Calculated properties

Crystal  Symmetry  Functional  Result  experiment
UHo$_3$Cs$_3$S$_8$  No. 166  r2SCAN+rVV10  electron density of states mass 6.4 m_e; effective density of conduction states at 300 K 4e+20 per cm³; distance to the next conduction band of its spin 0.03 eV; hole mass 15 m_e; hole density of states mass 7.5 m_e; effective density of valence states at 300 K 5.2e+20 per cm³  -
VSbSe3  Pnma  r2SCAN+rVV10  bulk over shear modulus 1.56; longitudinal sound speed 3.39 km/s; transverse sound speed 1.99 km/s; mean sound speed 2.21 km/s; Debye temperature 229 K; minimum lattice thermal conductivity 0.50 W/(m K)  -
Ba4Zn3Si5  P-6m2  r²SCAN  unscreened plasma energy of free electrons 3.23 eV; least unscreened plasma energy over polarisations 0.41 eV; lowest plasmon 10.95 eV; sunlight absorbed by an opaque piece 56 %; daylight through a 10 nm film 42 %; width of hyperbolic range 0.33 eV  -
MnCo$_3$O$_8$  No. 186  HSE06  calculated band gap 2.44 eV  -
dipotassium cyanurate  No. 63  r2SCAN + spin-orbit coupling  r2SCAN gap with the coupling 4.94 eV  optical gap = 4.94 eV (UV absorption cut-off edge)
Ag3Au2Bi2  C2/m  r²SCAN  calculated band gap 0.00 eV  -
Zr$_3$Ge  No. 82  r²SCAN  plasma frequency 1.55 eV; rms Fermi velocity 1.36 ×10⁵ m/s; resistivity times mean free path 30.5 ×10⁻¹⁶ Ω m²; lowest plasma frequency 1.39 eV; highest plasma frequency 1.82 eV; resistivity times mean free path along best axis 24.1 ×10⁻¹⁶ Ω m²  -
ZnMg  No. 62  r²SCAN  states at the Fermi level 0.27 per eV per atom  -